Simulation summary

| crystal | symmetry | case | theory | result | expt. |
|---|---|---|---|---|---|
| RhAsTe | P213 | - | MS-B86bl | cell volume per atom 19.6 A^3/atom | - |
| orthorhombic CrMnB2 | No. 38 | - | HISS | cell volume per atom 8.8 A^3/atom | - |
| tetragonal Na2RbBN2 | No. 139 | - | DFT (PBEsol) | mh* (harmonic average over directions) 2.234 m₀; Hill-averaged shear modulus GH 16.16 GPa; isotropic Young's modulus in the Voigt–Reuss–Hill (VRH) scheme 43.29 GPa; elastic modulus C11 79.62 GPa; elastic modulus C12 22.63 GPa | - |
| KRb3Cl4F4 | Amm2 | +3.6% shear strain between [001] and [100] | vdW-DF-C09 | calculated direct band gap 2.749 eV | - |
| hexagonal CuSe2 | No. 194 | - | r2SCAN meta-GGA | cell volume per atom 20.7 A^3/atom | CuSe2 (Pnnm): volume 19.43 Å³/atom (diffraction) |
| tetragonal Ag2RuSc3 | No. 123 | - | r2SCAN meta-GGA | formation enthalpy -0.45 eV/atom | - |
| monoclinic Sn2CdPbSe4 | No. 10 | - | DFT-LDA | lowest ω_opt(Γ) (< 0 if imaginary) 38.67 cm-1 | - |
| YSc3O6 | R-3 | - | DFT-LDA | calculated direct band gap 4.172 eV | - |